Q: What does optB86b-vdW give for the Pb$_\text{Ga}$ defect (site 3 of 5) in Ga$_{5}$AlP$_{4}$As$_{2}$ in No. 6 (20% Pb-doped)?
A: The calculated largest spacing between adjacent energy levels near the Fermi level is 0.210 eV and the calculated gap between the highest occupied and lowest unoccupied levels is 0.000 eV.

Q: What does evGW@r²SCAN give for BaZnCO3F2 in P63/m?
A: The calculated largest spacing between adjacent energy levels near the Fermi level is 8.905 eV and the calculated gap between the highest occupied and lowest unoccupied levels is 8.905 eV.

Q: What does r²SCAN+rVV10 give for a N substitutional on O (next to 1 Cr) in CrIn2TeO8 in #65 (1 in 16)?
A: The calculated largest spacing between adjacent energy levels near the Fermi level is 0.566 eV and the calculated gap between the highest occupied and lowest unoccupied levels is 0.566 eV.

Q: What does GW (G0W0@r²SCAN) give for the B$_\text{Ga}$ defect (site 4 of 5) in Ga$_{5}$Al$_{3}$N$_{8}$ in No. 160 (20% B-doped)?
A: The calculated largest spacing between adjacent energy levels near the Fermi level is 3.522 eV and the calculated gap between the highest occupied and lowest unoccupied levels is 3.522 eV.

Q: What does GW (G0W0@r²SCAN) give for wurtzite AlN in P63mc?
A: The calculated largest spacing between adjacent energy levels near the Fermi level is 6.062 eV and the calculated gap between the highest occupied and lowest unoccupied levels is 6.062 eV.
In the lab, it shows a band gap of 6.2 eV (2H, 300 K).

Q: What does GGA-PBEsol give for the P$_\text{Te}$ defect (next to 1 Bi and 5 Sb) in a sheet of BiSb$_{3}$Se$_{4}$Te$_{2}$ (site fraction 1/4) (remark: doubtful: the moment doesn't fit the electron count, so bands are partly filled on this k-mesh)?
A: The calculated largest spacing between adjacent energy levels near the Fermi level is 0.713 eV and the calculated gap between the highest occupied and lowest unoccupied levels is 0.000 eV.

Q: What does HSE give for a neutral Al vacancy in Y2InAlN4 in Pm (32-atom cell)?
A: The calculated largest spacing between adjacent energy levels near the Fermi level is 1.183 eV, the calculated gap between the highest occupied and lowest unoccupied levels is 1.183 eV, the total magnetization of the cell is 3 Bohr magnetons and the largest on-site spin moment is 0.688 Bohr magnetons.

Task: estimate the r²SCAN result for the As$_\text{S}$ defect in Rb$_{2}$NiS$_{2}$ in No. 71 (6.25% As-doped).
Answer: calculated largest spacing between adjacent energy levels near the Fermi level 0.424 eV and calculated gap between the highest occupied and lowest unoccupied levels 0.424 eV

Q: What does vdW-DF2 give for H substituting for O (5-fold site) in BaAl2O4 in P6322 (1 in 24)?
A: The calculated largest spacing between adjacent energy levels near the Fermi level is 3.588 eV and the calculated gap between the highest occupied and lowest unoccupied levels is 0.000 eV.
Experimentally, BaAl2O4 (P63) has an optical gap of 6.5 eV (roughly, at 10 K, by ultraviolet excitation spectroscopy, on a powder).

Task: estimate the HSE result for the S$_\text{Mn}^{×}$ defect (site 1 of 2) in graţianite (MnBi$_{2}$S$_{4}$) (calculated in a cell of 28 atoms) (remark: not the ground state).
Answer: calculated largest spacing between adjacent energy levels near the Fermi level 0.650 eV, calculated gap between the highest occupied and lowest unoccupied levels 0.315 eV, total magnetization of the cell 13 Bohr magnetons and largest on-site spin moment 4.504 Bohr magnetons

Q: What does DD-RSH-CAM give for monoclinic YNbO$_{4}$?
A: The calculated largest spacing between adjacent energy levels near the Fermi level is 6.619 eV and the calculated gap between the highest occupied and lowest unoccupied levels is 6.619 eV.
In experiments on it, the band gap is 4.55 eV (monoclinic fergusonite, powder, UV-vis diffuse reflectance).

Task: estimate the HSE result for the v$_\text{F}^{×}$ defect (site 1 of 2) in RbH$_{4}$VO$_{2}$F$_{4}$ in No. 15 (calculated in a cell of 24 atoms) (remark: doubtful).
Answer: calculated largest spacing between adjacent energy levels near the Fermi level 2.311 eV

Q: What does DD-r²SCANH give for InAl3P4 in Pm?
A: The calculated largest spacing between adjacent energy levels near the Fermi level is 2.498 eV and the calculated gap between the highest occupied and lowest unoccupied levels is 2.498 eV.

Task: estimate the LDA result for the S$_\text{P}$ defect (site 4 of 8) in TlP$_{5}$ in No. 26 (site fraction 1/20).
Answer: calculated largest spacing between adjacent energy levels near the Fermi level 1.012 eV and calculated gap between the highest occupied and lowest unoccupied levels 0.000 eV

Task: estimate the GGA-PBEsol result for the As$_\text{Mg}$ defect in karrooite (MgTi$_{2}$O$_{5}$) (site fraction 1/6) (remark: doubtful: the moment doesn't fit the electron count, so bands are partly filled on this k-mesh).
Answer: calculated largest spacing between adjacent energy levels near the Fermi level 1.783 eV and calculated gap between the highest occupied and lowest unoccupied levels 0.000 eV
Experimentally, undoped MgTi2O5 (pseudobrookite, Cmcm) has a band gap of 3.4 eV.

Q: What does LDA give for N substituting for O (site 5 of 8) in MgCdZn6O8 in Pm (1 in 16)?
A: The calculated largest spacing between adjacent energy levels near the Fermi level is 0.599 eV and the calculated gap between the highest occupied and lowest unoccupied levels is 0.000 eV.

Task: estimate the DSH result for a neutral Cr vacancy in HCrO2 in Cc (32-atom cell).
Answer: calculated largest spacing between adjacent energy levels near the Fermi level 2.506 eV, calculated gap between the highest occupied and lowest unoccupied levels 1.344 eV, total magnetization of the cell 2 Bohr magnetons and largest on-site spin moment 2.620 Bohr magnetons
Experimentally, HCrO2 (phase not stated) has an optical gap of 3.0 eV (n-type inner layer of passive film on Cr, pH 8.5 buffer, photocurrent spectroscopy).

Task: estimate the HSE result for the Ag$_\text{Zn}$ defect in Lu$_{2}$ZnO$_{4}$ in No. 12 (site fraction 1/4).
Answer: calculated largest spacing between adjacent energy levels near the Fermi level 2.504 eV, calculated gap between the highest occupied and lowest unoccupied levels 1.586 eV, total magnetization of the cell 1 Bohr magnetons and largest on-site spin moment 0.376 Bohr magnetons

Task: estimate the RS-DDH result for Rb2Ag2HfS4 in C222.
Answer: calculated largest spacing between adjacent energy levels near the Fermi level 3.493 eV and calculated gap between the highest occupied and lowest unoccupied levels 3.493 eV

Q: What does SCAN+rVV10 give for the S$_\text{O}$ defect (site 4 of 5) in KNb$_{3}$O$_{8}$ in No. 63 (3.12% S-doped)?
A: The calculated largest spacing between adjacent energy levels near the Fermi level is 2.261 eV and the calculated gap between the highest occupied and lowest unoccupied levels is 2.261 eV.
Measurements on undoped KNb3O8 (Cmcm) find a band gap of 3.7 eV (powder).

Task: estimate the r²SCAN+D3(BJ)-ATM result for BaAlBO$_{3}$F$_{2}$ in No. 190.
Answer: calculated largest spacing between adjacent energy levels near the Fermi level 7.080 eV and calculated gap between the highest occupied and lowest unoccupied levels 7.080 eV
Experimentally, BaAlBO3F2 (P-62c) has an optical gap of 7.52 eV (UV absorption edge).

Task: estimate the HSE06+D3(BJ) result for the I$_\text{Br}$ defect (site 2 of 2) in Te$_{2}$Br in No. 62 (site fraction 1/16).
Answer: calculated largest spacing between adjacent energy levels near the Fermi level 0.674 eV and calculated gap between the highest occupied and lowest unoccupied levels 0.674 eV
As measured, undoped Te2Br (phase not stated) has an optical gap of 0.6 eV (powder, diffuse reflectance).

Q: What does GGA-PBEsol give for the Si$_\text{Ga}^{×}$ defect in Ga$_{2}$Si$_{2}$O$_{7}$ in No. 12 (calculated in a cell of 33 atoms)?
A: The calculated largest spacing between adjacent energy levels near the Fermi level is 3.473 eV and the calculated gap between the highest occupied and lowest unoccupied levels is 0.000 eV.

Q: What does DD-r²SCANH give for the Hg$_\text{Cd}$ defect (site 6 of 6) in CdS in No. 8 (site fraction 1/18)?
A: The calculated largest spacing between adjacent energy levels near the Fermi level is 2.350 eV and the calculated gap between the highest occupied and lowest unoccupied levels is 2.350 eV.
When undoped CdS (phase not stated) is measured, the band gap is 2.42 eV (direct, bulk).

Task: estimate the LDA result for the S$_\text{Se}$ defect (site 2 of 3) in HgZn$_{2}$Se$_{3}$ in No. 9 (site fraction 1/18).
Answer: calculated largest spacing between adjacent energy levels near the Fermi level 0.414 eV and calculated gap between the highest occupied and lowest unoccupied levels 0.414 eV

Task: estimate the GGA-PBEsol result for the W$_\text{V}$ defect in tetragonal scheelite BiVO$_{4}$ (site fraction 1/4).
Answer: calculated largest spacing between adjacent energy levels near the Fermi level 2.079 eV and calculated gap between the highest occupied and lowest unoccupied levels 0.000 eV

Q: What does r²SCAN+rVV10 give for the V$_\text{N}^{×}$ defect (next to 2 Al, 3 In and 1 Sc) in Sc$_{4}$In$_{3}$AlN$_{8}$ in No. 6 (calculated in a cell of 32 atoms)?
A: The calculated largest spacing between adjacent energy levels near the Fermi level is 0.949 eV and the calculated gap between the highest occupied and lowest unoccupied levels is 0.000 eV.

Q: What does HISS give for the Au$_\text{Ge}$ defect in tetragonal GeO$_{2}$ (site fraction 1/16)?
A: The calculated largest spacing between adjacent energy levels near the Fermi level is 2.908 eV, the calculated gap between the highest occupied and lowest unoccupied levels is 2.908 eV, the total magnetization of the cell is 1 Bohr magnetons and the largest on-site spin moment is 0.488 Bohr magnetons.
Experiment gives undoped GeO2 (rutile, P42/mnm) a band gap of 4.68 eV.

Task: estimate the HSE result for the Ga$_\text{Cd}$ defect (site 1 of 5) in Cd$_{5}$Zn$_{3}$S$_{3}$Se$_{5}$ in No. 156 (5% Ga-doped).
Answer: calculated largest spacing between adjacent energy levels near the Fermi level 1.159 eV and calculated gap between the highest occupied and lowest unoccupied levels 0.000 eV

Task: estimate the r²SCAN result for In$_{7}$GaP$_{6}$As$_{2}$ in No. 156.
Answer: calculated largest spacing between adjacent energy levels near the Fermi level 0.334 eV and calculated gap between the highest occupied and lowest unoccupied levels 0.334 eV

Q: What does GGA-PBEsol give for Rb$_{2}$ThAg$_{2}$Se$_{4}$ in No. 12?
A: The calculated largest spacing between adjacent energy levels near the Fermi level is 1.151 eV and the calculated gap between the highest occupied and lowest unoccupied levels is 1.151 eV.

Task: estimate the HSE result for the Sn$_\text{Si}$ defect in HP3-SiS$_{2}$ (site fraction 1/16).
Answer: calculated largest spacing between adjacent energy levels near the Fermi level 3.947 eV and calculated gap between the highest occupied and lowest unoccupied levels 3.947 eV